Computed values

CrSiO4 [Cmmm] was studied in DFT (PBEsol), where its computed band gap Eg equals 0.0 eV.

Pb4Se3Te [C2/m] (+1.5% biaxial strain in the (100) plane, other dimensions held) was studied in mBJ, where its computed band gap Eg equals 0.9 eV.

Within hybrid DFT (HSE06), Hg2CdSeTe2 [I-4m2] (on the lattice of Hg2ZnSeTe2) is found to have a computed band gap Eg of 0.4 eV.

BaCaSb4 [Pm] (-3% biaxial strain in the (100) plane, other dimensions held) was studied in DFT (PBEsol), where its computed band gap Eg equals 0.0 eV.

Experimentally, In0.75Ga0.25P (P63mc) has a band gap of 1.6 eV (nanostructure, 10 K, photoluminescence assigned to band-to-band emission). In3GaP4 [P-43m] was studied in DFT-LDA, where its computed band gap Eg equals 0.4 eV.

Within rev-vdW-DF2, Re2N3F3 [C2] (+0.75% uniaxial strain along [001]) is found to have a computed band gap Eg of 0.0 eV.

Within hybrid DFT (HSE06), Hf3TiO8 [Immm] is found to have a computed band gap Eg of 4.3 eV.

A free-standing 2D crystal of BiSbTe3 was studied in PBE0@PBE, where its computed band gap Eg equals 1.7 eV.

TaMoSe4 [Cm] (+2% biaxial strain in the (100) plane, other dimensions held) was studied in optB88-vdW, where its computed band gap Eg equals 0.0 eV.

Within PBE0@PBE, Sr2HgMoO6 [Fm-3m] (at 7.5 GPa) is found to have a computed band gap Eg of 4.1 eV.

Cs2SnF6 [Fm-3m] was studied in HSE06@PBE, where its computed band gap Eg equals 8.2 eV.

Within hybrid DFT (HSE06), TaNbCN [Pmm2] is found to have a computed band gap Eg of 0.0 eV.